DFT results

Task: estimate the MACE-MPA-0 (machine-learned potential) result for La$_{2}$Rh$_{4}$IrAs$_{3}$ (P$\bar{4}$m2, No. 115).
Answer: average volume per atom 19 Å^3/atom

Q: What does GFN1-xTB (tight binding) give for Sn6GeSi5 (P3m1) (+1.5% biaxial strain in the (11-20) plane)?
A: The average volume per atom is 28 Å^3/atom.

Task: estimate the r²SCAN+D3(BJ)-ATM result for K$_{2}$Li$_{4}$UO$_{6}$ (P$\bar{3}$m1, No. 164).
Answer: average volume per atom 13 Å^3/atom
In experiments on K2Li4UO6 (P-3m1), the volume is 13.64 Å³/atom (diffraction).

Q: What does optB88-vdW give for SrAg$_{4}$Ge$_{3}$ (P4/mmm, No. 123)?
A: The average volume per atom is 22 Å^3/atom.

Task: estimate the PET-OMAD-S (machine-learned potential) result for Cu4Pb2SeSTe4 (Cm).
Answer: average volume per atom 27 Å^3/atom

Q: What does PET-OMat-S (machine-learned potential) give for Pb$_{3}$SeTe$_{2}$ (Cmmm, No. 65) (at a pressure of 2 GPa)?
A: The average volume per atom is 29 Å^3/atom.

Q: What does DFT-r2SCAN give for NaGaSb (C2/m, No. 12)?
A: The average volume per atom is 28 Å^3/atom.

Task: estimate the DFT-r2SCAN result for Pt$_{2}$AgAuGa$_{4}$ (Pm, No. 6).
Answer: average volume per atom 17 Å^3/atom

Q: What does PET-OMat-S (machine-learned potential) give for Sr2Sb3AsP2 (P1)?
A: The average volume per atom is 29 Å^3/atom.

Q: What does rev-vdW-DF2 give for Sn$_{5}$S$_{7}$ (P$\bar{3}$m1, No. 164) ((0001)-plane biaxial strain: -1.6%)?
A: The average volume per atom is 23 Å^3/atom.

Q: What does DFT-HSE06 give for PuRhAl (P$\bar{6}$2m, No. 189) (remark: not the ground state; doubtful: it relaxed to a cell whose proportions differ from the given one's by over 8%)?
A: The average volume per atom is 20 Å^3/atom.

Task: estimate the DFT-HSE06 result for Al$_{5}$As$_{4}$Sb (I$\bar{4}$, No. 82).
Answer: average volume per atom 24 Å^3/atom

Q: What does DFT-r2SCAN give for wurtzite GeC (P6$_{3}$mc, No. 186)?
A: The average volume per atom is 12 Å^3/atom.

Q: What does DFT-PBEsol give for KVHFBr$_{2}$ (Pmmm, No. 47)?
A: The average volume per atom is 21 Å^3/atom.

Q: What does PET-OMat-S (machine-learned potential) give for MgCd3Te4 (I-42m) (+0.75% biaxial strain in the (110) plane)?
A: The average volume per atom is 36 Å^3/atom.

Q: What does PET-MAD-S 1.6+D3(BJ) (machine-learned potential) give for Hg$_{2}$Mg$_{5}$S$_{4}$Se$_{3}$ (R3m, No. 160) ((11$\bar{2}$0)-plane biaxial strain: +3%)?
A: The average volume per atom is 26 Å^3/atom.

Q: What does DFT-PBEsol give for lithium niobite (LiNbO$_{2}$) (-3% [1$\bar{1}$00] uniaxial strain)?
A: The average volume per atom is 9 Å^3/atom.
Experiment gives unstrained LiNbO2 (P63/mmc) a volume of 9.66 Å³/atom (diffraction).

Task: estimate the rev-vdW-DF2 result for Si2C3 (Imm2) (at 1 GPa).
Answer: average volume per atom 10 Å^3/atom

Q: What does DFT-PBEsol give for GeSn$_{8}$C (R3m, No. 160)?
A: The average volume per atom is 30 Å^3/atom.

Q: What does MACE-MPA-0 (machine-learned potential) give for Mo$_{3}$Rh (Pm$\bar{3}$n, No. 223) ((110)-plane biaxial strain: +0.75%)?
A: The average volume per atom is 15 Å^3/atom.

Task: estimate the r²SCAN+D3(BJ) result for C$_{3}$H$_{9}$ISn (P2$_{1}$/m, No. 11) (at a pressure of 4.5 GPa).
Answer: average volume per atom 10 Å^3/atom

Task: estimate the DFT-r2SCAN result for Ba2MnNbO6 (Fm-3m) (no spin).
Answer: average volume per atom 13 Å^3/atom

Task: estimate the DFT-HSE06 result for Be2SnGePAs3 (P1) (at 1 GPa).
Answer: average volume per atom 20 Å^3/atom

Q: What does DFT-PBEsol give for Cu$_{3}$AgO$_{4}$ (Cmmm, No. 65)?
A: The average volume per atom is 12 Å^3/atom.

Task: estimate the DFT-PBEsol result for Ba$_{2}$TiSTe$_{2}$Se (Immm, No. 71).
Answer: average volume per atom 29 Å^3/atom

Q: What does DFT-HSE06 give for A15 Ta?
A: The average volume per atom is 19 Å^3/atom.
As measured, Ta (P-421m) has a volume of 18.34 Å³/atom (diffraction).

Task: estimate the PET-MAD-S 1.6+D3(BJ) (machine-learned potential) result for CuInSi$_{2}$O$_{6}$ (R3, No. 146) ((0001)-plane biaxial strain: +0.5%).
Answer: average volume per atom 10 Å^3/atom

Q: What does rev-vdW-DF2 give for NiSnSe$_{3}$ (C2/m, No. 12)?
A: The average volume per atom is 25 Å^3/atom.

Task: estimate the DFT-PBEsol result for MoCuCo (P2$_{1}$/m, No. 11).
Answer: average volume per atom 12 Å^3/atom

Q: What does DFT-r2SCAN give for Eu$_{3}$ScPt$_{4}$ (P4/mmm, No. 123)?
A: The average volume per atom is 21 Å^3/atom.

Q: What does PET-OMat-S (machine-learned potential) give for WN (P6$_{3}$/mmc, No. 194)?
A: The average volume per atom is 10 Å^3/atom.
In the lab, WN (P-6m2) shows a volume of 10.23 Å³/atom (diffraction).

Task: estimate the DFT-r2SCAN result for Pu$_{3}$Pb (P4mm, No. 99).
Answer: average volume per atom 27 Å^3/atom
Experimentally, Pu3Pb (Pm-3m) has a volume of 26.57 Å³/atom (diffraction).